First-principles data

## LaOAt [P4/nmm]
PET-MAD-S 1.6+D3(BJ) (machine-learned potential) results
G_H: 23.62 GPa
Young's modulus (Voigt–Reuss–Hill average): 57.07 GPa
elastic tensor component C11: 97.09 GPa
elastic tensor component C12: 22.60 GPa
elastic tensor component C13: 16.60 GPa
elastic tensor component C33: 31.44 GPa

## Zr3Ti3GeSi2 [P-62m]
PET-OMAD-S (machine-learned potential) results
G_H: 67.34 GPa
Young's modulus (Voigt–Reuss–Hill average): 170.8 GPa
elastic tensor component C11: 213.5 GPa
elastic tensor component C12: 71.66 GPa
elastic tensor component C13: 93.17 GPa
elastic tensor component C33: 164.4 GPa

## Co5Ni4Ag3 [#8]
MACE-MPA-0 (machine-learned potential) results
G_H: 44.02 GPa
Young's modulus (Voigt–Reuss–Hill average): 119.9 GPa
maximum zone-centre phonon frequency ω_max of the modelled cell: 255.4 cm^-1
Poisson's ratio (Voigt–Reuss–Hill average): 0.362
aggregate compressional wave velocity V_P: 4.701 km/s
transverse wave speed c_T in a polycrystalline solid: 2.184 km/s

## Sr6NiPt [#149]
DFT (r2SCAN) results
G_H: 11.62 GPa
Young's modulus (Voigt–Reuss–Hill average): 29.12 GPa
enthalpy of mixing ΔH_mix from the P6322 end members Sr3Pt and Sr3Ni: 0.379 meV atom⁻¹
Poisson's ratio (Voigt–Reuss–Hill average): 0.253
aggregate compressional wave velocity V_P: 3.015 km/s
transverse wave speed c_T in a polycrystalline solid: 1.733 km/s

## Be2Mg4TeSe2S3 [Cm]
PET-OMAD-S (machine-learned potential) results
G_H: 18.42 GPa
Young's modulus (Voigt–Reuss–Hill average): 49.68 GPa
maximum zone-centre phonon frequency ω_max of the modelled cell: 529.2 cm^-1
enthalpy of mixing ΔH_mix from the Cm end members BeMg2Te2Se and BeMg2SeS2: 52.15 meV atom⁻¹
Poisson's ratio (Voigt–Reuss–Hill average): 0.349
aggregate compressional wave velocity V_P: 5.053 km/s

## Ir5InGa4 [#123]
SevenNet-0 (machine-learned potential) results
G_H: 21.17 GPa
Young's modulus (Voigt–Reuss–Hill average): 61.29 GPa
elastic tensor component C11: 211.6 GPa
elastic tensor component C12: 180.5 GPa
elastic tensor component C13: 187.4 GPa
elastic tensor component C33: 237.4 GPa

## MgSc2Se4 [P-42m]
SevenNet-0 (machine-learned potential) results
G_H: 9.95 GPa
Young's modulus (Voigt–Reuss–Hill average): 26.99 GPa
elastic tensor component C11: 39.18 GPa
elastic tensor component C12: 30.34 GPa
elastic tensor component C13: 25.97 GPa
elastic tensor component C33: 38.79 GPa

## Rb2PdBr2ClI [#38]
DFT (PBEsol) results
G_H: 6.49 GPa
Young's modulus (Voigt–Reuss–Hill average): 16.30 GPa
maximum zone-centre phonon frequency ω_max of the modelled cell: 283.7 cm^-1
enthalpy of mixing ΔH_mix from the Amm2 end members Rb2PdCl3I and Rb2PdBr3I: 0.887 meV atom⁻¹
Poisson's ratio (Voigt–Reuss–Hill average): 0.255
aggregate compressional wave velocity V_P: 2.261 km/s

## ZrTiCu [#129]
PET-OMat-S (machine-learned potential) results
G_H: 34.12 GPa
Young's modulus (Voigt–Reuss–Hill average): 92.28 GPa
elastic tensor component C11: 122.1 GPa
elastic tensor component C12: 94.62 GPa
elastic tensor component C13: 84.80 GPa
elastic tensor component C33: 173.2 GPa

## Be4Si4SbNAs6 [#1]
PET-OMat-S (machine-learned potential) results
G_H: 53.56 GPa
Young's modulus (Voigt–Reuss–Hill average): 130.4 GPa
maximum zone-centre phonon frequency ω_max of the modelled cell: 617.7 cm^-1
enthalpy of mixing ΔH_mix from the C2 end members Be2Si2NAs3 and Be2Si2SbAs3: 66.56 meV atom⁻¹
Poisson's ratio (Voigt–Reuss–Hill average): 0.218
aggregate compressional wave velocity V_P: 5.973 km/s

## Sc4SiSe3 [#139]
SevenNet-0 (machine-learned potential) results
G_H: 31.75 GPa
Young's modulus (Voigt–Reuss–Hill average): 83.42 GPa
elastic tensor component C11: 157.3 GPa
elastic tensor component C12: 34.96 GPa
elastic tensor component C13: 32.10 GPa
elastic tensor component C33: 159.2 GPa

## FeCo4Ni3 [#160]
MACE-MPA-0 (machine-learned potential) results
G_H: 88.13 GPa
Young's modulus (Voigt–Reuss–Hill average): 229.0 GPa
elastic tensor component C11: 339.4 GPa
elastic tensor component C12: 130.5 GPa
elastic tensor component C13: 99.65 GPa
elastic tensor component C33: 370.5 GPa

## ilmenite-type zinc metatitanate
PET-MAD-S 1.6+D3(BJ) (machine-learned potential) results
G_H: 63.89 GPa
Young's modulus (Voigt–Reuss–Hill average): 172.0 GPa
elastic tensor component C11: 330.8 GPa
elastic tensor component C12: 163.8 GPa
elastic tensor component C13: 112.1 GPa
elastic tensor component C33: 265.3 GPa

## YSc4AlN6 [#12]
DFT (PBEsol) results
G_H: 149.0 GPa
Young's modulus (Voigt–Reuss–Hill average): 358.8 GPa
Poisson's ratio (Voigt–Reuss–Hill average): 0.204
aggregate compressional wave velocity V_P: 9.294 km/s
transverse wave speed c_T in a polycrystalline solid: 5.669 km/s
θ_D from the mean sound velocity: 829.9 K

## Cu3Nb2O8 [#2]
hybrid DFT (HSE06) results
remark: not the ground state
G_H: 56.36 GPa
Young's modulus (Voigt–Reuss–Hill average): 144.9 GPa
maximum atom-resolved spin moment: 0.760 Bohr magnetons
Poisson's ratio (Voigt–Reuss–Hill average): 0.286
aggregate compressional wave velocity V_P: 5.821 km/s
transverse wave speed c_T in a polycrystalline solid: 3.189 km/s
lab value: ordered moment 0.69 μB (triclinic, polar helicoidal magnetic phase, powder, for Cu, 1.6 K)

## V2MnSn3Si3 [#5]
PET-OMat-S (machine-learned potential) results
G_H: 49.56 GPa
Young's modulus (Voigt–Reuss–Hill average): 130.1 GPa
maximum zone-centre phonon frequency ω_max of the modelled cell: 337.8 cm^-1
Poisson's ratio (Voigt–Reuss–Hill average): 0.313
aggregate compressional wave velocity V_P: 5.158 km/s
transverse wave speed c_T in a polycrystalline solid: 2.692 km/s

## SiGeC2 [#31]
PET-OMat-S (machine-learned potential) results
G_H: 133.7 GPa
Young's modulus (Voigt–Reuss–Hill average): 319.1 GPa
enthalpy of mixing ΔH_mix from the P42/mnm end members SiC and GeC: 17.60 meV atom⁻¹
Poisson's ratio (Voigt–Reuss–Hill average): 0.194
theoretical Vickers hardness (H_v, empirical model): 20.19 GPa
aggregate compressional wave velocity V_P: 8.968 km/s

## W3P2N [#190]
SevenNet-l3i5 (machine-learned potential) results
G_H: 143.5 GPa
Young's modulus (Voigt–Reuss–Hill average): 371.0 GPa
maximum zone-centre phonon frequency ω_max of the modelled cell: 589.1 cm^-1
Poisson's ratio (Voigt–Reuss–Hill average): 0.293
aggregate compressional wave velocity V_P: 5.975 km/s
transverse wave speed c_T in a polycrystalline solid: 3.234 km/s

## Ag4CuIn [#156]
MACE-MPA-0 (machine-learned potential) results
G_H: 20.63 GPa
Young's modulus (Voigt–Reuss–Hill average): 56.62 GPa
elastic tensor component C11: 93.13 GPa
elastic tensor component C12: 65.41 GPa
elastic tensor component C13: 56.36 GPa
elastic tensor component C33: 125.0 GPa

## Cd2HgSTe2 [#119]
DFT (PBEsol) results
G_H: 14.43 GPa
Young's modulus (Voigt–Reuss–Hill average): 39.28 GPa
elastic tensor component C11: 71.65 GPa
elastic tensor component C12: 30.53 GPa
elastic tensor component C13: 40.97 GPa
elastic tensor component C33: 55.79 GPa

## Pd6Ag2Cu3 [#166]
EAM (force field) results
G_H: 41.60 GPa
Young's modulus (Voigt–Reuss–Hill average): 114.6 GPa
elastic tensor component C11: 233.5 GPa
elastic tensor component C12: 132.7 GPa
elastic tensor component C13: 111.3 GPa
elastic tensor component C33: 231.3 GPa

## Mg5Ga4Al4 [#87]
SevenNet-l3i5 (machine-learned potential) results
G_H: 11.39 GPa
Young's modulus (Voigt–Reuss–Hill average): 31.74 GPa
elastic tensor component C11: 69.16 GPa
elastic tensor component C12: 37.54 GPa
elastic tensor component C13: 42.67 GPa
elastic tensor component C33: 64.78 GPa

## K2SrCdBi2 [#115]
DFT (r2SCAN) results
G_H: 10.50 GPa
Young's modulus (Voigt–Reuss–Hill average): 26.66 GPa
enthalpy of mixing ΔH_mix from the P4/nmm end members KSrBi and KCdBi: -28.60 meV atom⁻¹
Poisson's ratio (Voigt–Reuss–Hill average): 0.270
aggregate compressional wave velocity V_P: 2.586 km/s
transverse wave speed c_T in a polycrystalline solid: 1.452 km/s

## Cu2Ga4P2SeS3 [C2]
PET-OMAD-S (machine-learned potential) results
G_H: 35.86 GPa
Young's modulus (Voigt–Reuss–Hill average): 93.42 GPa
maximum zone-centre phonon frequency ω_max of the modelled cell: 368.6 cm^-1
enthalpy of mixing ΔH_mix from the I-4m2 end members CuGa2PSe2 and CuGa2PS2: 0.528 meV atom⁻¹
Poisson's ratio (Voigt–Reuss–Hill average): 0.303
aggregate compressional wave velocity V_P: 5.253 km/s

## CaPt2In [P63/mmc]
SevenNet-0 (machine-learned potential) results
G_H: 20.98 GPa
Young's modulus (Voigt–Reuss–Hill average): 58.19 GPa
elastic tensor component C11: 131.2 GPa
elastic tensor component C12: 95.66 GPa
elastic tensor component C13: 62.79 GPa
elastic tensor component C33: 95.65 GPa

## VRu3 [#221]
PET-OMat-S (machine-learned potential) results
G_H: 121.4 GPa
Young's modulus (Voigt–Reuss–Hill average): 315.0 GPa
elastic tensor component C11: 356.6 GPa
elastic tensor component C12: 210.6 GPa
elastic tensor component C44: 170.6 GPa
Poisson's ratio (Voigt–Reuss–Hill average): 0.297

## RbLi2InCl6 [#148]
PET-OMAD-S+D3(BJ) (machine-learned potential) results
G_H: 9.72 GPa
Young's modulus (Voigt–Reuss–Hill average): 24.89 GPa
elastic tensor component C11: 40.51 GPa
elastic tensor component C12: 13.20 GPa
elastic tensor component C13: 9.47 GPa
elastic tensor component C33: 28.50 GPa

## BaSr3V2O8 [#38]
PET-OMat-S (machine-learned potential) results
G_H: 57.15 GPa
Young's modulus (Voigt–Reuss–Hill average): 145.7 GPa
maximum zone-centre phonon frequency ω_max of the modelled cell: 806.1 cm^-1
enthalpy of mixing ΔH_mix from the I4/mmm end members Sr2VO4 and Ba2VO4: 13.73 meV atom⁻¹
Poisson's ratio (Voigt–Reuss–Hill average): 0.275
aggregate compressional wave velocity V_P: 5.947 km/s

## Rb2PdO2 [Immm]
SevenNet-0 (machine-learned potential) results
G_H: 19.98 GPa
Young's modulus (Voigt–Reuss–Hill average): 51.98 GPa
Poisson's ratio (Voigt–Reuss–Hill average): 0.301
aggregate compressional wave velocity V_P: 3.617 km/s
transverse wave speed c_T in a polycrystalline solid: 1.931 km/s
θ_D from the mean sound velocity: 239.9 K

## FeAg4Pd2Cu2 [#8]
MACE-MPA-0 (machine-learned potential) results
G_H: 37.97 GPa
Young's modulus (Voigt–Reuss–Hill average): 102.2 GPa
maximum zone-centre phonon frequency ω_max of the modelled cell: 203.9 cm^-1
enthalpy of mixing ΔH_mix from the Fmmm end members FePd6Cu2 and FeAg6Cu2: -28.19 meV atom⁻¹
Poisson's ratio (Voigt–Reuss–Hill average): 0.345
aggregate compressional wave velocity V_P: 4.046 km/s

## Cd2Hg2SeTe3 [#6]
PET-OMat-S (machine-learned potential) results
G_H: 13.06 GPa
Young's modulus (Voigt–Reuss–Hill average): 34.91 GPa
Poisson's ratio (Voigt–Reuss–Hill average): 0.337

## BaSrMgGa2As4 [#8]
SevenNet-0 (machine-learned potential) results
G_H: 14.85 GPa
Young's modulus (Voigt–Reuss–Hill average): 39.80 GPa
maximum zone-centre phonon frequency ω_max of the modelled cell: 223.6 cm^-1
enthalpy of mixing ΔH_mix from the C2/m end members Sr2MgGa2As4 and Ba2MgGa2As4: -0.035 meV atom⁻¹
Poisson's ratio (Voigt–Reuss–Hill average): 0.340
aggregate compressional wave velocity V_P: 3.508 km/s